According to SevenNet-0+D3(BJ) (machine-learned potential), Ga4Se3S (P63mc) (-1.2% biaxial strain in the (0001) plane) has an energy relative to the unstrained cell of 2.148 meV/atom and a mean in-plane stress, positive in tension of -1.233 GPa. According to DD-r²SCANH, Sc2YAlO6 (R-3) has a theoretical smallest direct gap of 7.166 eV. At the r2SCAN level, LaYO2Se (I4mm) shows a static permittivity of 28. According to r2SCAN, Ga2SeTe2 (Cm) has a static permittivity of 11. At the PBEsol level, TaW2Nb (Pm) (constrained to the TaW2Mo lattice) shows a density of states within about 0.2 eV of the Fermi level of 0.636 states/eV per atom, a mean Fermi velocity of 6.381 10⁵ m/s, a Drude plasma energy (mean over directions) of 7.856 eV and a resistivity times mean free path, ρλ (mean over directions) of 6.963 10⁻¹⁶ Ω m². At the r2SCAN level, TiNbMn4 (F-43m) (remark: doubtful; without LO-TO splitting) shows a top optical phonon of 384 cm-1. According to optB88-vdW, Cs3K2AuSb2 (R-3m) ((0001) biaxial strain, ε = +1.2%) has an energy relative to the unstrained cell of 1.532 meV/atom and a mean in-plane stress, positive in tension of 0.473 GPa. At the r2SCAN level, AgRb2VO4 (I-42m) (P = 2.5 GPa) shows a lattice constant a of 6.877 Å, a lattice constant c of 6.075 Å, a density of 4.551 g/cm³, a mean distance to the nearest neighbour of 2.054 Å and a mean distance from the Ag site to its 4 nearest neighbours of 2.457 Å. At the r2SCAN level, Nb6PtAl (Pm-3) shows a density of states within about 0.2 eV of the Fermi level of 1.391 states/eV per atom. According to LDA, aluminium monoxycarbide (Al2CO) (I-42d) has an energy of formation of -1.4 eV/atom. According to vdW-DF3-opt1, Al5N2P2As (R3m) has a volume of 17 Å³/atom. At the PBEsol level, AgTlSTe (I212121) (remark: without LO-TO splitting) shows a top optical phonon of 245 cm-1. At the r2SCAN level, BiInSe2 (R3m) shows a volume of 30 Å³/atom. According to LMBJ, NaLi3Be2S4 (Cm) (P = 4 GPa) has a theoretical smallest direct gap of 5.446 eV. At the PBEsol+D3(BJ) level, Cd6S4TeSe (Cm) (remark: doubtful: it includes the strain energy of another functional's geometry) shows an energy of formation of -0.5 eV/atom. According to r2SCAN, Nb2WTaC4 (Cm) has an energy of formation of -0.3 eV/atom. According to r2SCAN, TiPdIrAu (I-4m2) (on the lattice of TiPdNiAu) (remark: without LO-TO splitting) has a top optical phonon of 254 cm-1. At the r²SCAN+SOC level, MnFe2Si (Fm-3m) (+1.5% uniaxial strain along [001]) shows a density of states within about 0.2 eV of the Fermi level of 0.799 states/eV per atom, a largest spin moment on one atom of 2.810 μB and a largest orbital moment on one atom, in size of 0.017 μB. At the rVV10 level, Ge2InSbSe5 (R3m) shows a density of 5.403 g/cm³, a mean distance to the nearest neighbour of 2.756 Å, a lattice constant a of 4.043 Å, a lattice constant c of 50.60 Å and a mean distance from the In site to its 6 nearest neighbours of 2.866 Å. According to SevenNet-0 (machine-learned potential), Cd5ZnS4Se2 (Pmm2) has a lowest optical phonon at the zone centre (negative if imaginary) of 28.98 cm⁻¹. At the SG4 level, HfTiC2 (Pmmn) shows a density of states within about 0.2 eV of the Fermi level of 0.149 states/eV per atom. At the r²SCAN+SOC level, VAu (P4/nmm) (P = 8 GPa) shows a density of states within about 0.2 eV of the Fermi level of 0.592 states/eV per atom, a largest spin moment on one atom of 0.777 μB and a largest orbital moment on one atom, in size of 0.005 μB. At the r²SCAN+rVV10 level, InGaAs2 (Cm) ((001) biaxial strain, ε = +0.75%) shows an energy relative to the unstrained cell of 1.008 meV/atom and a mean in-plane stress, positive in tension of 0.844 GPa. According to HSE06, TiNbO4 (I-4m2) (+2% uniaxial strain along [001]) has a density of states within about 0.2 eV of the Fermi level of 0.137 states/eV per atom, a spin polarisation near the Fermi level of 67.58 %, a largest spin moment on one atom of 0.640 μB, an energy relative to the unstrained cell of 1.957 meV/atom and a uniaxial stress, positive in tension of 2.538 GPa. At the HSE06 level, caesium peroxide (CsO) (Cmce) (uniaxially strained by +1.5% along [010]) shows a theoretical smallest direct gap of 3.258 eV. According to PBEsol, Zr6Al2P (P-62m) has a phonon-limited resistivity at 300 K of 68 μΩ cm. According to PBEsol, yttrium monoaluminate (YAlO3) (P63cm) has a volume of 12 Å³/atom. When YAlO3 (P63/mmc) is measured, the volume is 12.34 Å³/atom (diffraction). According to HSE06, Ga2NAs (P3m1) ((11-20) biaxial strain, ε = +1%) has an energy relative to the unstrained cell of 1.317 meV/atom and a mean in-plane stress, positive in tension of 1.771 GPa. At the r2SCAN level, HfAgSn2 (P4/mmm) shows a density of states within about 0.2 eV of the Fermi level of 0.420 states/eV per atom, a mean Fermi velocity of 6.111 10⁵ m/s, a Drude plasma energy (mean over directions) of 5.752 eV, a Drude plasma energy (in the basal plane) of 5.793 eV, a Drude plasma energy (along c) of 5.671 eV and a resistivity times mean free path, ρλ (mean over directions) of 12.22 10⁻¹⁶ Ω m². According to PBEsol, TaWMo2As4 (Amm2) has a phonon-limited resistivity at 300 K of 24 μΩ cm. At the r2SCAN level, Rb2SiP2 (Ibam) shows an energy of formation of -0.6 eV/atom. At the MVS level, FrKAg2Te2 (P-3m1) shows a hole mass (harmonic mean over directions) of 0.286 m_e.